DFT results

TbCo₂P₂ (I4/mmm), (001)-oriented surface by RPBE -> ΔE_C (RPBE) 2.15 eV, CH₃ adsorption energy using the revised PBE functional of Hammer, Hansen and Nørskov 0.39 eV, RPBE adsorption energy of C relative to that of CH₃ 1.75 eV
NbRhP (Pnma), (210) surface by PET-MAD, on a structure that it relaxed and DFT didn't -> hydrogen adatom adsorption energy E_ad predicted by an ML potential on its own relaxed structure -0.58 eV, MLIP adsorption energy of CO (MLIP-relaxed structure) -1.63 eV, difference in adsorption energies (H minus CO) from geometry optimisation with a machine-learned force field 1.06 eV
elpasolite Rb₂NaYF₆ by r2SCAN -> total magnetic moment per atom 0.00 Bohr magnetons per atom
Li₂EuS₂ (P3̄m1) by r2SCAN (remark: the magnetic order is undecided) -> total magnetic moment per atom 1.40 Bohr magnetons per atom
Cu2ZnGa (P4/nmm) by r2SCAN -> volume per atom 12.8 Å³ per atom
microporous SiO₂ (IZA code ATO) at 250 K under a pressure of 6 bar by PBE-D3(BJ) -> E_rel (referenced to the quartz form) 8.5 kJ/mol per T
Ni₂Si (dinickel silicide) (P6̄2m) by r2SCAN -> decomposition energy (negative if stable) -40 meV/atom, electronic DOS g(E_F) 0.30 per eV per atom
NaBa₂MoO₆ (R3m) by r2SCAN+U -> enthalpy of formation -2.44 eV/atom
PbI2 (Pnnm) by r2SCAN+rVV10 -> total magnetic moment per atom 0.00 Bohr magnetons per atom
K₂BaTe₂ (P3̄m1) by r2SCAN+rVV10 -> enthalpy of formation -1.52 eV/atom
Hf2Se (P-3m1), (01-11) surface by r2SCAN+rVV10 -> work function φ 3.73 eV
LiMoO2 (C2/m) by r2SCAN+U -> ρ_calc 5.49 g cm⁻³, decomposition energy (negative if stable) -36 meV/atom
MgHf₂ (P3̄m1) by r2SCAN+rVV10 -> enthalpy of formation 0.04 eV/atom
germanium (dopant: gallium, concentration: 10^19.7 atoms/cm³, growth temperature: 600 °C) by VASP (PBEsol with hybrid band edges) (remark: an upper limit) -> base-10 logarithm of the compensating charge per cubic centimeter 12
Ca₄CdO₅ (I4/m) by r2SCAN -> volume per atom 13.6 Å³ per atom
ilmenite-type TiSnO₃ by vdW-DF-cx -> total magnetic moment per atom 0.00 Bohr magnetons per atom
CdBeTe₂ (I4̄2d) by HSE06 -> calculated lowest direct bandgap 2.67 eV
Cd-doped AlN by VASP (PBE+U) -> defect level above the VBM 1.086 eV, hole-capture barrier energy 0.351 eV, log₁₀ of the hole capture coefficient C_p -8.21 cm³/s, temperature of the DLTS peak maximum 547 K
ThAu2 (P6/mmm), (11-22) surface by r2SCAN -> E_surf 1.17 J/m2
NbRuB (Pmma), (100)-oriented surface by r2SCAN -> E_surf 2.99 J/m2
chalcopyrite CuBSe₂ by the study of doping limits (r2SCAN, against HSE06's band edges) -> p-type dopability limit above the valence band edge -1.05 eV, E_CBM − E_pin for n-type doping 1.83 eV
PbVO₃Br (Pca2₁), (010)-oriented surface by HSE06, with the vacuum from r2SCAN+rVV10 -> HSE06 ionization potential 7.48 eV, hybrid-functional (HSE06) electron affinity at the most stable facet 5.23 eV
spinel CdGa2O4 (Fd-3m), neutral O vacancy by r2SCAN -> vacancy-induced change in total magnetic moment 0.00 μB
LaIr₃B₂ (P6/mmm) by r2SCAN -> volume per atom 13.9 Å³ per atom; vs lab value: volume = 13.82 Å³/atom (diffraction)
Na₃IrF₆ (P2₁/c) by r2SCAN -> ρ_calc 4.92 g cm⁻³, decomposition energy (negative if stable) 4 meV/atom, cohesive energy (E_coh) 4.03 eV/atom
CaSbAsO₆ (P312) by r2SCAN -> hydrogenic donor ionization energy E_D 94.54 meV, effective Bohr radius of a hydrogenic donor 8.2 angstrom, static permittivity ε_s in the screened Coulomb potential of a point charge 9.4
WBe₁₂ (I4/mmm), (111)-oriented surface by r2SCAN -> E_surf 2.55 J/m2
Th₂₁As₄O₃₆ (P6̄) by r2SCAN -> ρ_calc 9.99 g cm⁻³, decomposition energy (negative if stable) 154 meV/atom, cohesive energy (E_coh) 7.65 eV/atom
K₂Li₃InO₄ (Ibam) by r2SCAN -> calculated band gap 3.13 eV
Ca₂MgO₂Br₂ (I4/mmm) by r2SCAN+rVV10 -> volume per atom 18.3 Å³ per atom
Li–O pair in the 10 nm Ga₁₇In₁₉N₃₆ layer by VASP (PBE+U) -> defect level above the VBM 0.6689 eV, log10 of the trap-assisted (SRH) recombination lifetime -9.22 s, η_IQE at 1000 A cm⁻² 1.30 %
TaAlB4 (P6/mmm) by r2SCAN -> enthalpy of formation -0.38 eV/atom